Calculated properties

FeIn₄ [Im3̄m], 120° spiral spin structure by r2SCAN (remark: doubtful) → ΔE vs. the FM-start solution 187.7 meV per Fe atom
PbAs [C2/m] by r2SCAN+rVV10 → cell volume per atom 30.0 Å³/atom
Rh₄Pt₆NiRu [P1̄], in the Rh₄Co₆NiRu lattice by HSE12s → DOS near EF (about ±0.4 eV) 0.814 states/eV per atom
rutile tantalum dioxide [P4₂/mnm] by SevenNet-0 (machine-learned potential) → E_f -2.63 eV atom⁻¹
Ni₂CuIn₄ [R3̄m] by AM05 → cell volume per atom 18.5 Å³/atom
C₆Al₂Cl₁₀N₂S₄ [P1̄], pressure: 6 GPa by rVV10 → electron effective mass m* 1.38 m_e
VWGe [P4/nmm] by vdW-DF2 (remark: doubtful: it includes the strain energy of another functional's geometry) → E_f 0.29 eV atom⁻¹
Pb₄SnSe₂Te₃ [R3̄m], +1.5% isotropic strain within the (0001) plane by HSE06 → (0001) out-of-plane strain -1.510 %
Pt2Mo-type VNi₂ [Immm], +1.2% isotropic strain within the (001) plane by r2SCAN → cell volume per atom 11.3 Å³/atom; vs observed: unstrained VNi2 (Immm): volume 11.57 Å³/atom (diffraction)
In₃Ga₂P₄As [I4̄m2] by HSE06 → calculated smallest valence-to-conduction band gap at the same k-point 1.426 eV
9R perovskite barium metasilicate, +0.75% isotropic strain within the (0001) plane by HSE06 → calculated smallest valence-to-conduction band gap at the same k-point 5.468 eV, directionally averaged hole effective mass (harmonic mean) 1.811 m_e, E_strain 1.293 meV/atom, half-trace of the in-plane stress tensor (compression negative) 2.640 GPa
InGaSSe [Pmn2₁], +2% isotropic strain within the (001) plane by r2SCAN → E_strain 2.823 meV/atom, half-trace of the in-plane stress tensor (compression negative) 0.998 GPa
ZrPd₂O₆ [P3̄1m] by mBEEF → calculated bandgap energy 1.72 eV
PtAg₆ [I4/mmm] by PBEsol → density 12.23 g cm⁻³, mean nearest-neighbour (NN) spacing 2.827 Å, length of lattice vector a 2.839 Å, lattice parameter c 28.37 Å, average Pt-site bond length (12 nearest neighbors) 2.821 Å
MgMnCoPt [P4̄2m] by HSE06 → cell volume per atom 15.2 Å³/atom
Ag7Au2 [I4/mmm] by PET-OMat-S (machine-learned potential) (remark: without LO-TO splitting) → highest phonon wavenumber at q = 0 (without LO–TO splitting) 152 cm^-1
Ca2Ti2SnO8 [C2/m] by LDA → directionally averaged hole effective mass (harmonic mean) 2.563 m_e
PbSnHgSe₃ [P2₁/m] by PBEsol → directionally averaged hole effective mass (harmonic mean) 0.412 m_e
Ba₃HfMn₂O₉ [P3̄m1] by DD-r2SCANH → calculated smallest valence-to-conduction band gap at the same k-point 2.715 eV, maximum local spin moment 2.892 μ_B
C4H6N2Te2Pb [Pmmn], at 1 GPa by GW (G0W0@HSE06) → calculated smallest valence-to-conduction band gap at the same k-point 3.403 eV
Sr₂Cr₂O₅ [Pmmm], FM spin arrangement by LDA → calculated bandgap energy 0.00 eV
disilicon dinitride oxide [Cmc2₁], shear strain of +1.2% between the [100] and [001] directions by PBEsol → E_strain 0.305 meV/atom, shear stress component 0.669 GPa
Hf₂SnS₄Te₂ [P3m1], -0.8% isotropic strain within the (0001) plane by LDA → DOS near EF (about ±0.2 eV) 0.275 states/eV per atom
ScTiCoZn [P4mm], in the ScZrCoZn lattice by r2SCAN → DOS near EF (about ±0.2 eV) 0.660 states/eV per atom, mean Fermi speed 2.863 10⁵ m/s, near-EF spin polarization 4.12 %, maximum local spin moment 1.617 μ_B
Zr₂Mo₂CrC₅ [R3m], +1% axial strain in the [0001] direction by PBEsol → DOS near EF (about ±0.2 eV) 0.379 states/eV per atom, near-EF spin polarization 23.38 %, maximum local spin moment 1.632 μ_B, E_strain 1.052 meV/atom, tension-positive uniaxial stress 3.409 GPa
Sr₃AsClBr₂ [P4/mmm] by r2SCAN+rVV10 (remark: doubtful: it includes the strain energy of another functional's geometry) → E_f -2.28 eV atom⁻¹
Au₃Cd [I4/mmm] by BEEF-vdW → DOS near EF (about ±0.2 eV) 0.295 states/eV per atom, mean Fermi speed 13.49 10⁵ m/s
zircon-type LuVO4 [I41/amd] by r2SCAN (remark: doubtful) → directionally averaged hole effective mass (harmonic mean) 6.454 m_e
Pt₃Ni₃GeSi₂ [I4̄m2], pressure: 8 GPa by MACE-MPA-0 (machine-learned potential) → cell volume per atom 14.0 Å³/atom
LiAgB₂S₄ [I4̄] by r2SCAN → cell volume per atom 15.5 Å³/atom
CrAl [Fd3̄m], +1.5% isotropic strain within the (110) plane by HSE06 → calculated bandgap energy 0.62 eV
SrRuTeO₆ [P312] by r2SCAN+SOC → net magnetic moment μ 0.22 μ_B/atom